First-principles data

We ran DFT (PBEsol) on MnFePtAl (space group F-43m) and found that its incompressibility is 213 GPa. We ran PET-OMat-S (machine-learned potential) on Al₂Ca₃N₄ (space group C2/c) and found that its average volume per atom is 13.6 Å³ per atom. Experiment gives Al2Ca3N4 (C2/c) a volume of 13.42 Å³/atom (293 K, diffraction). When Cd2InO (space group Cmcm) is calculated with DFT (PBE), the formation energy is -0.37 eV/atom. We ran MACE-MPA-0 (machine-learned potential) on Ti6CN5 (space group P2/m) and found that its average volume per atom is 9.6 Å³ per atom. When Si₆Ge₅Sn (space group Cm) (+3% shear strain between [010] and [100]) is calculated with DFT (PBE), the total energy per atom referenced to zero strain is 2.934 meV/atom and the shearing stress (τ) is 1.271 GPa. When tetragonal CsO₂ (-2% biaxial strain in the (001) plane) is calculated with r2SCAN meta-GGA, the lowest optical phonon frequency at Γ (imaginary shown as negative) is 153.9 1/cm. When SrO (space group Fm3̄m) (on the lattice of BaO) is calculated with PET-OMAD-S (machine-learned potential), the incompressibility is 28 GPa. Experiment gives unstrained SrO (halite, Fm-3m) a bulk modulus of 91 GPa (298 K, isothermal). When tetragonal BiOBr (space group P4/nmm) is calculated with DFT-LDA, the average ε_∞ is 6.985, the n_avg (long-wavelength limit, mean over directions) is 2.643 and the birefringence (n_e − n_o) is -0.388. Experiment gives BiOBr (layered BiOBr, P4/nmm) a refractive index of 2.2 (nanostructure, at 1550 nm, in the basal plane, spectral ellipsometry). When HgRu₃C (space group Pm3̄m) (on the lattice of Fe3HgC) is calculated with PET-OMat-S (machine-learned potential), the lowest optical phonon frequency at Γ (imaginary shown as negative) is 96.36 1/cm. When ZnCa₄O₅ (space group I4/mmm) is calculated with WC, the calculated minimum direct energy gap is 2.631 eV. We ran DFT (PBEsol) on Al₄CoRh (space group P4/mmm) and found that its density ρ is 4.793 g cm⁻³, its average nearest-neighbor distance is 2.461 Å, its unit-cell edge length a is 4.153 Å, its lattice parameter c is 5.419 Å and its Rh-site bond length averaged over the 10 nearest neighbours is 2.548 Å. We ran PET-OMat-S (machine-learned potential) on Cd₃S₂Se (space group P3̄m1) (+1.5% biaxial strain in the (10-10) plane, other dimensions held) and found that its total energy per atom referenced to zero strain is 4.444 meV/atom and its average in-plane stress (σ_xx + σ_yy)/2 (tensile > 0) is 2.094 GPa. We ran DFT-LDA on rock-salt AgCl (space group Fm3̄m) (+1.5% uniaxial strain along [110]) and found that its total energy per atom referenced to zero strain is 0.169 meV/atom and its σ (uniaxial, tension positive) is 0.190 GPa. When Hf₂GeO₆ (space group P3̄m1) is calculated with DFT (PBEsol), the calculated minimum direct energy gap is 2.248 eV. We ran DFT-LDA on hexagonal WS₂ (+3% biaxial strain in the (0001) plane) and found that its average volume per atom is 17.9 Å³ per atom. In experiments on unstrained WS2 (P63/mmc), the volume is 17.68 Å³/atom (diffraction). We ran PET-OMat-S (machine-learned potential) on Ga₄Ag₃Ba (space group P4/mmm) and found that its elastic modulus C44 is 11.99 GPa, its VRH Poisson's ratio is 0.369, its longitudinal acoustic velocity (polycrystalline average) is 3.208 km s⁻¹, its speed of sound (shear waves, polycrystal) is 1.462 km s⁻¹ and its Θ_D (elastic) is 172.9 K.